Calculated properties

With SevenNet-l3i5 (machine-learned potential), we obtain for LiAlSn2O6 (Pmm2) an energy of formation of -1.7 eV/atom.
With PBE, we obtain for orthorhombic HFeSe2 (#58) a lattice constant a of 5.280 Å, a lattice constant b of 5.907 Å, a lattice constant c of 3.670 Å, a density of 6.234 g/cm³, a mean distance to the nearest neighbour of 1.887 Å and a shortest distance from Fe to its first shell of neighbours of 2.406 Å.
With GFN1-xTB (tight binding), we obtain for gamma-copper(I) iodide ((111) in-plane biaxial strain of +2%) a mean electron mass of 0.17 m_e. Experiment gives unstrained CuI (F-43m) an electron mass of 0.33 m_e (weighted average over directions).
Calculations on rhombohedral CaPbPt3O8 (#160) with MACE-MPA-0 (machine-learned potential) yield an energy of formation of -1.2 eV/atom.
With PBE0@PBE, we obtain for InAlSe2 (Cm) (-1% uniaxial strain along [100]) a theoretical band gap of 2.5 eV.
With MACE-MPA-0 (machine-learned potential), we obtain for Co2Ir (I4/mmm) (remark: not the ground state) a bulk modulus of 254 GPa.
Calculations on galena (lead sulfide) with PET-OMAD-S (machine-learned potential) yield an energy of formation of -0.6 eV/atom. Experimentally, it has a formation enthalpy of -100.4 kJ/mol (298 K).
With PET-OMat-S+D3(BJ) (machine-learned potential), we obtain for a 2D sheet of Ga2TeSe (uniaxial strain of +4.5% parallel to the shortest primitive vector, no Poisson relaxation) a lowest optical phonon at the zone centre (negative if imaginary) of 45.60 cm⁻¹.
With LDA, we obtain for orthorhombic CoCuSi2 (#31) a density of states within about 0.2 eV of the Fermi level of 0.356 states/eV per atom.
With rSCAN, we obtain for Sc2PBr (P4/mmm) (at 8 GPa) a density of states within about 0.2 eV of the Fermi level of 1.086 states/eV per atom and a mean Fermi velocity of 2.855 10⁵ m/s.
Calculations on trigonal PbCdS2 (#156) with WC yield a mean electron mass of 0.41 m_e.
With vdW-DF-C09, we obtain for monoclinic Co2PtNiSi4 (#6) ((010) in-plane biaxial strain of -1%) a volume of 13 Å³/atom.
Calculations on orthorhombic Ca2ZrTiO6 (#38) with PBEsol yield an energy of formation of -3.2 eV/atom.
With PET-MAD-S 1.6 (machine-learned potential), we obtain for tetragonal VNbC2 (#123) a bulk modulus of 253 GPa.
With PET-MAD-S 1.6 (machine-learned potential), we obtain for tetragonal ZrSiS (zirconium silicon sulfide) (#129) (remark: without LO-TO splitting) a top optical phonon of 323 cm-1. As measured, it has a highest zone-centre phonon of 347 cm⁻¹ (tetragonal PbFCl-type, single crystal, 300 K, Raman spectroscopy).
With r²SCAN, we obtain for tetragonal Sc4AlN5 (#139) (at a pressure of 7.5 GPa) a lowest optical phonon at the zone centre (negative if imaginary) of 48.06 cm⁻¹.
Calculations on monoclinic TiWGe2Si2 (#5) with rSCAN (remark: doubtful: it includes the strain energy of another functional's geometry) yield an energy of formation of -0.2 eV/atom.
With PBE+D3(BJ), we obtain for La4S3Te3 (R3m) a lowest optical phonon at the zone centre (negative if imaginary) of 14.53 cm⁻¹.
Calculations on orthorhombic FePtPdNi (#65) with EAM (force field) yield a bulk modulus of 197 GPa.
Calculations on cubic barium titanate (+0.5% strain applied along the [110] axis) with GLLB-SC yield a mean electron mass of 0.77 m_e. When unstrained BaTiO3 (phase not stated) is measured, the electron mass is 10 m_e (smallest effective mass, slightly oxygen-deficient).
With SCAN, we obtain for SrHfO3 (P4/mbm) a mean electron mass of 0.49 m_e.
With PBE, we obtain for tetragonal HfZr2NbO8 (#115) (remark: doubtful) a density of states within about 0.4 eV of the Fermi level of 0.252 states/eV per atom.
Calculations on cubic barium zirconate (at a pressure of 4 GPa) with PBEsol yield a bulk modulus of 181 GPa.
With optB88-vdW, we obtain for rhombohedral InGa3O6 (#146) (remark: doubtful: it includes the strain energy of another functional's geometry) an energy of formation of -1.9 eV/atom.
Calculations on orthorhombic NbVN2 (#25) with PET-OMat-S (machine-learned potential) yield an energy of formation of -1.1 eV/atom.
With r²SCANh, we obtain for vacancy-ordered double perovskite cesium hexachlorotitanate a theoretical band gap of 3.4 eV. Experimentally, Cs2TiCl6 (Fm-3m) has an optical gap of 2.54 eV (film, optical absorption onset).
With PET-OMAD-S (machine-learned potential), we obtain for HfC (P63/mmc) a volume of 15 Å³/atom.
With rev-vdW-DF2, we obtain for ThRu2Ge2 (I4/mmm) (-0.8% uniaxial strain along [110]) a density of states within about 0.2 eV of the Fermi level of 0.486 states/eV per atom.
Calculations on orthorhombic ZrNb2TiSi4 (#25) with MS2 (remark: doubtful) yield a density of states within about 0.2 eV of the Fermi level of 0.515 states/eV per atom.
With PBE, we obtain for orthorhombic Ni2GeSi (#26) (+2% strain applied along the [001] axis) (remark: doubtful) an energy relative to the unstrained cell of 2.673 meV/atom.
Calculations on MoSeTe (P-6m2) (-4.5% biaxial strain in the (0001) plane, other dimensions held) with HSE06@PBE yield a theoretical band gap of 0.6 eV.
With PET-OMat-S (machine-learned potential), we obtain for B2 LuIr ((001) in-plane biaxial strain of -0.5%) an energy relative to the unstrained cell of 0.416 meV/atom and a mean in-plane stress, positive in tension of -0.746 GPa.